Calculated properties

zincospiroffite (Zn<sub>2</sub>Te<sub>3</sub>O<sub>8</sub>), +3% (001) biaxial strain by PET-OMat-S (machine-learned potential) -> average volume per atom 16.3 Å^3/atom [expt.: unstrained Zn2Te3O8 (C2/c): volume 14.82 Å³/atom (diffraction)]
monoclinic CuSO<sub>3</sub> [P2<sub>1</sub>/m, no. 11] by LDA+U -> theoretical electronic band gap 1.09 eV